Computed values

| Crystal | Space group | Method | Heat of formation [eV/atom] | measured |
|---|---|---|---|---|
| KBF4 | I41/a | r2SCAN0 | -3.33 | KBF4 (Pnma): formation enthalpy = -1881.5 kJ/mol (298 K) |
| Tl2Te3 | C2/c | r2SCAN+rVV10 | -0.22 | formation enthalpy = -90.2 kJ/mol, or -0.187 eV per atom (at 298 K, by electromotive force measurements) |
| Ca6Ni16P7 | Fm-3m | DFT-r2SCAN | -0.52 | - |
| Al3Mn | Pm-3m | DFT-r2SCAN | -0.19 | Al3Mn (phase not stated): formation enthalpy = -15.3 kcal/mol (298 K) |
| PtRb2 | Fm-3m | DFT-r2SCAN | -0.02 | - |
| Lu2Mg5S8 | Immm | DFT-r2SCAN | -1.85 | - |
| ZnLi2O2 | I-4 | DFT-HSE06 | -1.72 | - |
| Fe2BaRaO5 | C2 | r2SCAN+rVV10 | -2.32 | - |
| Zr2FeO5 | Cmcm | DFT-PBE | -2.72 | - |
| S2O3F2 | P1 | r2SCAN+D4 | -1.37 | - |
| RbCrCl2 | P4/mmm | r2SCAN+U | -1.36 | - |
| MnAs2O4 | P42/mbc | r2SCAN+U | -1.57 | - |
| Cu4CaP2 | R-3m | HSEsol | -0.52 | - |
| Mn3IrPd2 | P2/m | DFT-PBE | -0.26 | - |
| FeCaSi | P4/nmm | DFT-r2SCAN | -0.37 | - |
| FeNaKO3 | Cmcm | r2SCAN+U | -1.61 | - |
| Ca2TiF6 | I4/mmm | DFT-r2SCAN | -3.89 | - |
| BaKSb | P63/mmc | BEEF-vdW | -0.83 | - |
| SrEuSn2O6 | Cmmm | DFT-r2SCAN | -2.45 | - |
| Co2FeBO6 | Pnma | r2SCAN+U | -1.61 | - |
| Ga2Li2Se3S | Pc | DFT-PBE | -0.95 | - |
| Be8SiAs4 | I-4m2 | DFT-r2SCAN | -0.06 | - |
| NbTeI3 | P2/c | r2SCAN+D3 | -0.54 | - |
| Pt3O4 | Pm-3n | DFT-PBEsol | -0.52 | Pt3O4 (phase not stated): formation enthalpy = -171 kJ/mol, or -0.253 eV/atom |